{"formula": "cubic perovskite BaTiO3", "xc": "DFT-PBE", "cell volume per atom [Å³/atom]": 13.1, "observed": "volume 12.86 Å³/atom (diffraction)"}
{"formula": "Nb2O2F3", "sg": "C2/c", "xc": "DFT-PBE", "theoretical band gap [eV]": 0.00}